Within HSE06 hybrid DFT, Hf1 Mn1 O3 (R-3) is found to have a calculated least direct gap of 4.95 eV and a calculated band gap with spin-orbit coupling of 4.79 eV.

ScNiRuIn (F-43m) was studied in r2SCAN meta-GGA, where its interband ε2 (3 eV) equals 13 and its interband ε2 (5 eV) equals 8.4.

Within r²SCAN+rVV10, C3H14AgClN6OS3 (P-1) is found to have an energy above hull of 40 meV/atom, a cohesive energy of 3.88 eV/atom and a density of 2.06 g/cm³.

Within r2SCAN meta-GGA, Co1 Ru2 Ta3 (Cmmm) is found to have a sizes of spin moments (with spin-orbit coupling, Co) of 1.66 μB.

Within r2SCAN meta-GGA, Sc1 Zn9 Zr2 (R-3m) is found to have an electrons per atom (filled shells, Sc 3d) of 2.2, a band centre from the Fermi level (filled shells, Sc 3d) of -1.47 eV, an electrons per atom (filled shells, Zr 4d) of 3.6, a band centre from the Fermi level (filled shells, Zr 4d) of -1.63 eV, an electrons per atom (filled shells, Zn 3d) of 10 and a band centre from the Fermi level (filled shells, Zn 3d) of -7.55 eV.

Within r2SCAN meta-GGA, Ag2 Ga3 Zn1 (Pmm2) is found to have a width of hyperbolic range of 0.00 eV and a mean interband ε2 from 800 to 2500 nm of 81.

Mn3 O6 Sn1 (Pc) was studied in r²SCAN+U, where its elastic constant (C44) equals 62.6 GPa, its elastic constant (C55) equals 77.4 GPa, its elastic constant (C66) equals 86.3 GPa, its elastic constant (C15) equals 3.9 GPa, its elastic constant (C25) equals -7.3 GPa and its elastic constant (C35) equals -0.4 GPa.

Ba7 P1 S5 (Cmcm) was studied in r²SCAN+rVV10, where its calculated band gap equals 0.00 eV.

Br2 Mn1 (P-3m1) was studied in GW (G₀W₀@r²SCAN), where its calculated band gap equals 5.23 eV. In the lab, Br2 Mn1 (P-3m1) shows a band gap of 5.1 eV (film, 2 layers, 1.7 K, scanning tunnelling spectroscopy).

Be1 Br4 Ga1 Tl1 (P21/m) was studied in r²SCAN+rVV10, where its electrons per atom (filled shells, Br 4p) equals 5.3 and its band centre from the valence band top (filled shells, Br 4p) equals -2.24 eV.

Within r²SCAN+U, F6 Fe1 Mn2 (P42/mnm) is found to have a hole mass (in the ab plane) of 13 m_e.

Within r2SCAN meta-GGA, La3 Ru2 Y1 (C2/m) is found to have an absorption of a small sphere in water (400 to 700 nm) of 12 μm²/μm³ and an absorption of a small sphere in water (700 to 1350 nm) of 6.6 μm²/μm³.

Eu1 Rh6 Si4 (P-6m2) was studied in r2SCAN meta-GGA, where its nearest neighbours (Rh–Si) equals 2.42 Å and its nearest neighbours (Eu–Rh) equals 3.08 Å.

Within r2SCAN meta-GGA, B1 Nd1 Ni4 (P6/mmm) is found to have a states at the Fermi level of 0.37 per eV per atom.

Within r²SCAN+rVV10, K2 Pa1 S4 Tl1 (P2/m) is found to have a nearest neighbours (Pa–S) of 2.55 Å, a nearest neighbours (K–S) of 3.07 Å and a nearest neighbours (Tl–S) of 3.09 Å.

Sr12Ti8O27 (P-1) was studied in r²SCAN+U, where its bulk modulus equals 136 GPa.

Within HSE06 hybrid DFT, Cl5 K1 Pu1 (C2/c) is found to have a calculated least direct gap of 2.54 eV.

B6 Cr2 Sm1 (Immm) was studied in r2SCAN meta-GGA, where its elastic constant (C44) equals 213 GPa, its elastic constant (C55) equals 207 GPa and its elastic constant (C66) equals 209 GPa.

Fe2 Ga1 Ti1 (P4/mmm) was studied in r2SCAN meta-GGA, where its electrons per atom (filled shells, Ga 4p) equals 2.8 and its band centre from the Fermi level (filled shells, Ga 4p) equals -3.36 eV.

Within r2SCAN meta-GGA, CoPd3Pt4 (I4/mmm) is found to have a net moment of 0.60 μB per atom.

Cl3 In1 Na1 Rb1 (P21/m) was studied in r²SCAN+rVV10, where its energy of formation equals -1.74 eV per atom.

Gd3OSF5 (Pm) was studied in r2SCAN meta-GGA, where its hole mass (along b) equals 0.88 m_e, its hole mass (at 3° from c) equals 7.3 m_e and its hole mass (at 3° from the normal to the bc plane) equals 42 m_e.

Gd2 O14 S2 Te2 Zn1 (P-1) was studied in r²SCAN shifted to the HSE06 gap, where its refractive index at 589 nm (at 31° from c) equals 1.78, its refractive index at 589 nm (at 55° from b) equals 1.84 and its refractive index at 589 nm (at 21° from a) equals 1.86.

zinc-blende HgSe (F-43m) was studied in r²SCAN+rVV10, where its elastic constant (C11) equals 61.8 GPa, its elastic constant (C12) equals 49.2 GPa and its elastic constant (C44) equals 19.9 GPa. In the lab, it shows a C11 of 61 GPa (cubic), a C12 of 51 GPa (single crystal) and a C44 of 22 GPa (at 300 K, by pulse-echo sound-velocity measurements).